First-principles data

CoNi4Si10 (I4/mmm, No. 139), -2% equibiaxial strain in (001) / GGA-PBE / mean atomic volume: 13.1 A^3/atom
Ga2Al2Sb3As (R3m, No. 160), (11-20) in-plane biaxial strain of +1%, no out-of-plane cell relaxation / GGA-PBE / mean nearest-neighbour distance: 2.630 Å / smallest first-neighbour distance of gallium: 2.517 Å / longest center-to-vertex distance in the Ga coordination polyhedron: 2.703 Å
LuFeSn3Ge (Cmmm) / GGA-PBE / ΔH_f: -0.15 eV atom⁻¹
TaNbN2 (P-6m2, No. 187) / PET-OMAD-S (machine-learned potential) / lowest q = 0 optical phonon frequency ν_opt (minus sign if imaginary): 158.4 cm^-1
Cu2InAlO4 (P2/m) / GGA-PBEsol / electron effective mass m*: 0.55 mₑ
YAlO3 (yttrium orthoaluminate) (P63/mmc, No. 194), constrained to the InAlO3 lattice / HSE06@PBE / calculated min. direct gap: 6.297 eV
SbB2N3 (Cmc21, No. 36) / SevenNet-l3i5 (machine-learned potential) / lowest q = 0 optical phonon frequency ν_opt (minus sign if imaginary): 26.52 cm^-1
Ti (P6/mmm) / GGA-PBEsol / mean atomic volume: 16.4 A^3/atom [experimental value: Ti (P63/mmc): volume = 17.66 Å³/atom (diffraction)]
In4AlSb5 (Cm, No. 8) / PET-OMat-S (machine-learned potential) / mean atomic volume: 35.2 A^3/atom
Co2CuAl2 (R3m, No. 160) / LAK / density of states N(E) averaged over approximately E_F ± 0.2 eV: 0.503 states/eV per atom / DOS spin polarization near E_F: -33.61 % / highest spin magnetic moment among all atomic sites: 2.032 μ_B
tetragonal perovskite BTO, ε_[001] = +2.4%, uniaxial / GGA-PBE / mean transverse strain ε_trans: -0.493 %
SnAs2S2Te2 (I-4m2) / LDA / mean atomic volume: 24.2 A^3/atom